DFT results

mBEEF run on Cs2NaFeCl6 double perovskite (Fm-3m), +2.25% shear strain between [001] and [110] finished: largest spin moment on one atom = 4.044 μB, energy relative to the unstrained cell = 0.588 meV/atom, shear stress = 0.319 GPa [observed: unstrained Cs2NaFeCl6 (Fm-3m): ordered moment = 3.4 μB (for Fe, 1.5 K, neutron powder diffraction)]
DFT-PBEsol run on Ir2Ti3Si3 (No. 189) finished: bulk modulus = 178 GPa